DFT results

Crystal, Symmetry, Case, Functional, Result, measured
Sr2RhSi3, #191, -, DFT-r2SCAN, formation energy -0.65 eV per atom, -
NaSrBi, #189, -, DFT-PBE, V/N 34.2 A^3/atom, -
antimony sesquioxide, #15, -, DFT-r2SCAN, V/N 16.9 A^3/atom, Sb2O3 (Fd-3m): volume = 17.34 Å³/atom (diffraction)
K2PtP2, Cmcm, -, DFT-PBE, ρ 4.36 g/cm^3; decomposition energy (negative if stable) 210 meV per atom; cohesive energy 3.19 eV per atom; electronic DOS g(E_F) 0.66 per eV per atom, -
TlMn3O6, #12, -, r2SCAN+rVV10, magnetic moment per atom 0.00 μ_B/atom, -
TlScF4, P4/mbm, -, r2SCAN+rVV10, V/N 16.3 A^3/atom, -
SrCo5Ga6, P6/mmm, -, DFT-r2SCAN, largest site-resolved magnetic moment 1.87 Bohr magnetons; μ_0M 0.00 T; absolute spin polarisation at the Fermi level 0.0 %; energy change from FM to the most stable non-FM ordering -20 meV per magnetic atom, -
KCrS, #129, -, DFT-HSE06, calculated electronic band gap 0.42 eV, -
ScFe2Sn2, #57, -, DFT-PBE, V/N 17.8 A^3/atom, -
Pb2MgF6, #139, -, DFT-HSE06, V/N 13.8 A^3/atom, -
U4As3S5, #111, -, DFT-r2SCAN, formation energy -1.50 eV per atom, -
YHf3N4, #65, -, DFT-r2SCAN, magnetic moment per atom 0.00 μ_B/atom, -
LuAuAl, #187, non-spin-polarized, DFT-r2SCAN, ρ 11.04 g/cm^3; cohesive energy 4.58 eV per atom; electronic DOS g(E_F) 0.32 per eV per atom, -
Ca2InN, #63, -, DFT-r2SCAN, calculated electronic band gap 0.00 eV, "band gap = 0 eV (a metal, no gap)"
Ca2FeIrO6, #14, -, DFT-r2SCAN, current spin polarization along the optimal direction 0.0 %; maximum altermagnetic splitting ΔE_max 0.00 eV; mean altermagnetic band splitting 0.000 eV, -
LiCrO4, #63, -, DFT-HSE06, calculated electronic band gap 1.90 eV, -
Pd2In, #62, -, DFT-r2SCAN, magnetic moment per atom 0.00 μ_B/atom, -
Rb2HfF6, P-3m1, -, DFT-PBE, formation energy -3.42 eV per atom, -
RbLu2ScO5, P-6m2, -, "PBEsol, harmonic", "lowest Γ-point optical phonon frequency (PBEsol, negative if imaginary) 52 1/cm; highest Γ-point phonon frequency without LO-TO splitting (PBEsol) 616 1/cm; min ω_ph(q) over cell-doubling q (PBEsol, < 0 if imaginary) 26 1/cm; largest imaginary phonon frequency from PBEsol (shown as negative, 0 if none) 0 1/cm; maximum lattice vibrational frequency at the PBEsol level 704 1/cm; average phonon frequency (PBEsol) 291 1/cm", -
Ca5Si2N6, #8, -, DFT-r2SCAN, formation energy -1.34 eV per atom, -
Na4SiO4, I-4, -, DFT-r2SCAN, V/N 15.1 A^3/atom, Na4SiO4 (P-1): volume = 12.71 Å³/atom (diffraction)
imiterite (Ag2HgS2), -, -, a fit to the RPA's screening (on r2SCAN's bands), range-separation parameter of the model dielectric function 1.33 Å⁻¹, -
CrTi2O6, #136, -, r2SCAN+U, largest site-resolved magnetic moment 1.75 Bohr magnetons; μ_0M 0.26 T; energy change from FM to the most stable non-FM ordering 2.4 meV per magnetic atom, -
Co2PtZn2, #139, -, DFT-r2SCAN, ρ 11.57 g/cm^3; decomposition energy (negative if stable) 73 meV per atom; cohesive energy 3.85 eV per atom; electronic DOS g(E_F) 0.46 per eV per atom, -